First-principles data

## Li$_{2}$O (#141)
r2SCAN meta-GGA results
static dielectric constant ε$_{0}$: 5.1
measured: Li2O (Fm-3m): static permittivity 8.06 (by infrared reflectivity, on a single crystal)